Computed values

Compound	Space group	Functional	V/N [Å^3/atom]	measured
orthorhombic PbCN2 (lead carbodiimide)	Pnma	r²SCAN+rVV10	15.5	PbCN2 (Pna21): volume = 15.75 Å³/atom (diffraction)